- clinopyroxene CaCoSi2O6: PBE+U largest atomic moment 2.60 μB, magnetisation 0.00 T, lead of parallel spins over the best other order -2 meV per magnetic atom; vs expt.: ordered moment = 3.3 μB (for Co, neutron powder diffraction)
- Na3Ni2O4I (space group P21/m): r2SCAN (remark: the magnetic order is undecided) largest atomic moment 0.86 μB, magnetisation 0.16 T, lead of parallel spins over the best other order 0.0 meV per magnetic atom
- KTiCl3 (space group P63/mmc): r2SCAN largest atomic moment 1.35 μB, magnetisation 0.00 T
- LiNiFeV2O8 (space group P1): r2SCAN+U largest atomic moment 4.00 μB, magnetisation 0.00 T, lead of parallel spins over the best other order -8 meV per magnetic atom